First-principles data

With r2SCAN meta-GGA, we obtain for RbK4CuO2Se (P4/mmm) an average volume per atom of 27.9 Å³/atom.
With DFT (PBEsol), we obtain for TaHfWMo (F-43m) an average volume per atom of 17.0 Å³/atom.
With DFT (PBEsol), we obtain for ordered SiZr0.5Ti0.5O4 (Cmm2) an average volume per atom of 9.6 Å³/atom.
Calculations on La2CuSi (Pmmm) with DFT (PBEsol) yield an average volume per atom of 23.6 Å³/atom.
With r2SCAN meta-GGA, we obtain for ordered Sn0.375Si0.625 (R3m) (pressure: 8 GPa) an average volume per atom of 23.1 Å³/atom.
With HSE03, we obtain for RbICl2 (R-3m) an average volume per atom of 35.2 Å³/atom.
With DFT (PBEsol), we obtain for PbMg2H6 (P4/mmm) an average volume per atom of 12.6 Å³/atom.
With MACE-MPA-0 (machine-learned potential), we obtain for NaHg2GaTe4 (I-42m) an average volume per atom of 36.5 Å³/atom.
Calculations on ordered GaP0.8Sb0.2 (Imm2) ((100) biaxial strain, ε = +0.5%) with mBEEF yield an average volume per atom of 22.1 Å³/atom.
Calculations on ordered MgS0.5Se0.5 (R-3m) (pressure: 10 GPa) with mBEEF yield an average volume per atom of 16.9 Å³/atom.
With r2SCAN meta-GGA, we obtain for SrH2PbO2BrCl (Cm) an average volume per atom of 18.8 Å³/atom.
Calculations on Cd2SnHgS2Te2 (Cm) with BEEF-vdW yield an average volume per atom of 33.5 Å³/atom.
Calculations on SnPb3S2Se2 (Cm) with r2SCAN meta-GGA yield an average volume per atom of 27.7 Å³/atom.
Calculations on CsNaLiTaS4 (I-4) (at 2 GPa) with HSE06 hybrid DFT yield an average volume per atom of 26.1 Å³/atom.
Calculations on PdNi2Al (P4/mmm) with r2SCAN+rVV10 yield an average volume per atom of 12.1 Å³/atom.
With DFT (PBEsol), we obtain for MgPtPdAl (F-43m) an average volume per atom of 14.7 Å³/atom.
With MACE-MPA-0 (machine-learned potential), we obtain for MgBiAsO4 (Cm) an average volume per atom of 15.2 Å³/atom.
When Rb2PtS2 (Immm) is measured, the volume is 26.33 Å³/atom (diffraction). With r2SCAN+SOC, we obtain for Rb2PtS2 (Immm) an average volume per atom of 26.4 Å³/atom.
Calculations on HfZrSi (P4/nmm) with HSE06 hybrid DFT yield an average volume per atom of 19.2 Å³/atom.
With HSE06 hybrid DFT, we obtain for Sc5GaN6 (P2/m) an average volume per atom of 11.0 Å³/atom.
Calculations on ScAlSn (Cmcm) with DFT (PBEsol) yield an average volume per atom of 20.7 Å³/atom.
With HSE06 hybrid DFT, we obtain for MnNi5 (Cmmm) an average volume per atom of 11.6 Å³/atom.
Calculations on Pb3CdSTe3 (R3m) with r2SCAN meta-GGA yield an average volume per atom of 30.9 Å³/atom.
Calculations on Mo6CuAg (Pm-3) with r2SCAN meta-GGA yield an average volume per atom of 15.2 Å³/atom.